DFT results

At the r²SCAN level, Ba2RhAg (No. 194) shows a phonon-limited resistivity at 300 K along the best direction in r2SCAN, with any correction for spin-orbit coupling of 22.31 μΩ cm.
At the r²SCAN level, a (1 0 3)-oriented TiWCu surface (No. 129) shows a work function of 4.49 eV.
According to r²SCAN, orthorhombic SrSnO3 (Pnma) has a volume of 13.2 Å³ per atom. In experiments on it, the volume is 13.07 Å³/atom (diffraction).
According to r²SCAN, the (120) surface of MnPd3Ge2 (Pmc21) has a surface energy of 1.14 J/m².
According to r²SCAN, Nb2OsB2 (No. 128) has a net magnetic moment of 0.00 μB per atom.
At the r²SCAN level, a (1 1 6)-oriented NbIr2 surface (No. 141) shows a surface energy of 2.52 J/m².
At the r²SCAN level, BaCu9Ge4 (I4/mcm) shows a density of 8.08 g/cm³, an energy above competing phases of -11 meV/atom, a cohesive energy of 3.92 eV/atom and a states at Fermi level of 0.18 per eV per atom.
At the r²SCAN+rVV10 level, Sr3In2P4 (No. 58) shows a formation energy of -1.03 eV per atom.
At the strained cells' levels (r²SCAN, without spin-orbit coupling) level, Li2HgSnTe4 (No. 121) shows an electrons' deformation potential of 2.4 eV.
According to HSE06, LaRhTeO6 (P-31c) (temperature: 300) has a lattice thermal conductivity in its best direction at 300 K by the Boltzmann equation in HSE06 of 10.43 W/(m K), a mean lattice thermal conductivity with one isotope of each element at 300 K by the Boltzmann equation in HSE06 of 9.27 W/(m K), a share of the heat-carrying phonons' scattering that is by four-phonon collisions at 300 K by the Boltzmann equation in HSE06 of 4.5 %, a free path beyond which half of the heat is carried at 300 K by the Boltzmann equation in HSE06 of 30.4 nm, a lattice thermal conductivity along a at 300 K by the Boltzmann equation in HSE06 of 10.43 W/(m K) and a lattice thermal conductivity along b at 300 K by the Boltzmann equation in HSE06 of 10.43 W/(m K).
At the r²SCANh level, Sn3GeO5 (No. 4) shows a static dielectric constant of 31.2.
At the r²SCAN+U level, ZnFe2Sb2O8(OH)2 (No. 14) shows a computed least direct gap of 2.56 eV.
At the r²SCAN level, a (0 1 0)-oriented BaLaSi2 surface (No. 63) shows a surface energy of 0.49 J/m².
At the r²SCAN+rVV10 level, InSbSe (No. 6) shows a formation energy of -0.41 eV per atom.
At the AMSET without the carriers' screening of phonons (r²SCAN's bands fitted to HSE06's, with spin-orbit coupling) level, CsSb2S4 (No. 2) shows a mobility of electrons at 600 K by AMSET of 7 cm²/(V s), a peak power factor with electrons at 600 K by AMSET of 3.4 μW/(cm K²), a Seebeck coefficient with 10¹⁹ electrons per cm³ at 600 K by AMSET of -365 μV/K, a peak figure of merit with electrons at 600 K for an assumed lattice of 0.18, a mobility of electrons at 600 K by AMSET along the second-best axis of 3 cm²/(V s) and a rate at which polar phonons scatter electrons in the pure crystal at 600 K of 350.4 per ps.
According to r²SCAN+rVV10, Lu3CuGeSe7 (No. 173) has a volume of 22.3 Å³ per atom.